RPBE gives Fe3CoB4 in No. 6 (uniaxial [010] strain of -3%) a magnetic moment per atom of 0.47 Bohr magnetons per atom.
DFT (PBEsol) predicts that FeNiB2 in Amm2 (-1% biaxial strain in the (001) plane) has a magnetic moment per atom of 0.23 Bohr magnetons per atom.
DFT (LDA) gives ferrous oxide in No. 119 (under 1.5 GPa pressure) a magnetic moment per atom of 0.00 Bohr magnetons per atom.
RPBE+U gives H2FeSeO5 in No. 15 a magnetic moment per atom of 0.44 Bohr magnetons per atom.
DFT (r2SCAN) predicts that double perovskite Sc2MnNiO6 has a magnetic moment per atom of 0.50 Bohr magnetons per atom.
vdW-DF predicts that cubic CaVO3 (remark: doubtful) has a magnetic moment per atom of 0.08 Bohr magnetons per atom.
optB86b-vdW gives MnFeNi6 in No. 123 a magnetic moment per atom of 1.21 Bohr magnetons per atom.
DFT (LDA) predicts that L12 FePt3 in Pm-3m (remark: not the ground state) has a magnetic moment per atom of 0.98 Bohr magnetons per atom. Experimentally, Fe0.25Pt0.75 (alloy, Fm-3m) has a saturation moment per atom of 0.94 μB (4.2 K, magnetization).
hybrid DFT (HSE06) gives HfVO4 in P21 (spins alternating (010) planes) a magnetic moment per atom of 0.00 Bohr magnetons per atom.
DFT (LDA) gives L12 Co3Pt (under 10 GPa pressure) a magnetic moment per atom of 1.27 Bohr magnetons per atom.
DFT (LDA) predicts that MnBi2Te4 in No. 166 ((0001) biaxial strain, ε = +3%) has a magnetic moment per atom of 0.71 Bohr magnetons per atom.
revPBE gives LuNi5 in P6/mmm (-1.2% biaxial strain in the (11-20) plane) a magnetic moment per atom of 0.21 Bohr magnetons per atom.
LAK predicts that iron(III) oxide in No. 167 has a magnetic moment per atom of 0.98 Bohr magnetons per atom. In the lab, Fe2O3 (γ (spinel structure), Fd-3m) shows a saturation moment per atom of 0.472 μB (1.3 to 4.2 K, ballistic magnetisation).
r²SCAN+rVV10 gives Sr2MnFeO6 in No. 123 (+0.75% [110]/[001] shear strain) a magnetic moment per atom of 0.70 Bohr magnetons per atom.
DFT (PBEsol) gives FeMnAsCl in No. 25 a magnetic moment per atom of 1.02 Bohr magnetons per atom.
PBE+D3(BJ) gives TaReS2Se2 in No. 156 a magnetic moment per atom of 0.03 Bohr magnetons per atom.
AM05 predicts that MnFe2Co4Ni5 in No. 47 (under 12 GPa pressure) has a magnetic moment per atom of 1.24 Bohr magnetons per atom.
RPBE gives Mn2NiPdSb2 in No. 160 a magnetic moment per atom of 1.33 Bohr magnetons per atom.
PBE+U predicts that NaLiMn4O8 in No. 59 has a magnetic moment per atom of 1.00 Bohr magnetons per atom.
LAK gives PrMn3C2 in No. 191 (remark: doubtful) a magnetic moment per atom of 0.92 Bohr magnetons per atom.
TPSS predicts that CoPd3Ni2 in No. 38 has a magnetic moment per atom of 0.74 Bohr magnetons per atom.
DFT (PBE) predicts that CrMn3O8 in No. 12 has a magnetic moment per atom of 0.09 Bohr magnetons per atom.
DFT (r2SCAN) predicts that Ag6Ti2CrF18 in No. 164 has a magnetic moment per atom of 0.07 Bohr magnetons per atom.
PW91 gives KCo2Se2 in No. 139 a magnetic moment per atom of 0.40 Bohr magnetons per atom.
DFT (r2SCAN) gives NiGaAlO4 in No. 74 a magnetic moment per atom of 0.00 Bohr magnetons per atom.
r²SCAN+rVV10 predicts that BaFe2TiO6 in R3 has a magnetic moment per atom of 0.00 Bohr magnetons per atom.
DFT (PBEsol) predicts that Fe3Rh4In in No. 47 has a magnetic moment per atom of 1.57 Bohr magnetons per atom.
DFT (r2SCAN) gives CsTiSSe in No. 25 a magnetic moment per atom of 0.25 Bohr magnetons per atom.
DFT (PBEsol) gives Heusler FeCo2Ge a magnetic moment per atom of 1.34 Bohr magnetons per atom. As measured, it has a saturation moment per atom of 1.427 μB (polycrystal, 1.8 K, VSM).
DFT (r2SCAN) predicts that zinc manganite in No. 88 (remark: not the ground state) has a magnetic moment per atom of 1.14 Bohr magnetons per atom.
DFT (PBEsol) gives Mn3Ag2Cu5 in No. 123 ((001) biaxial strain, ε = +1.6%) a magnetic moment per atom of 1.10 Bohr magnetons per atom.
LAK predicts that MnFe2Pt3Ni6 in Pmm2 has a magnetic moment per atom of 1.35 Bohr magnetons per atom.